compound & symmetry & system & experiment & functional & remark & result \\
\hline
trigonal magnesium orthosilicate & P3̄m1 & substitutional bismuth impurity at the magnesium site (site 2 of 2), 1-in-12 replacement & undoped Mg2SiO4 (forsterite, Pnma): band gap = 8.7 eV (300 K, normal-incidence specular reflectance) & DSH & - & computed widest DOS gap near the Fermi level EF 3.599 eV; computed highest occupied to lowest unoccupied eigenvalue gap 3.362 eV; net magnetic moment of the simulation cell (spin only) 1 μB; maximum local spin moment 0.204 μB \\
orthorhombic strontium orthostannate & Cmce & substitutional phosphorus impurity at the oxygen site (4-fold site), 1-in-16 replacement & - & DFT-HSE06 & - & a 5.862 Å; length of lattice vector b 12.33 Å; unit cell dimension c 6.085 Å; average distance from the dopant site to its 2 nearest neighbors 2.510 Å; relative change in volume per atom 6.038 % \\
hexagonal Co₁₂HfTiSi₈ & P6̄m2 & - & - & r²SCAN-L & - & density of states N(E) averaged over approximately EF ± 0.4 eV 0.695 states/eV per atom \\
thortveitite-type manganese pyroarsenate & - & (110) slab, thickness t = 5.2 Å & - & DFT-PBEsol & not the ground state & electron affinity 4.66 eV \\
Al2Ga4N2P3As & P1 & - & - & DFT-PBEsol & - & E_f -0.38 eV/atom \\
orthorhombic BST50 & Imm2 & - & BaSrTi2O6 (alloy, Pm-3m): band gap = 3.46 eV (film, optical absorption edge) & DFT-r2SCAN & - & computed band gap 2.47 eV \\
YGaO3 & R-3c & - & - & WC & - & computed band gap 3.79 eV \\
orthorhombic Ag₂CdSiS₂Se₂ & Fmm2 & - & - & DFT-r2SCAN & - & computed band gap 0.95 eV \\